C4H14Cl2N2 (P21/c): calculated and measured properties

Volume: calculated: r2SCAN+rVV10 8.96 Å³/atom | experiment: 9.25 Å³/atom (100 K, diffraction)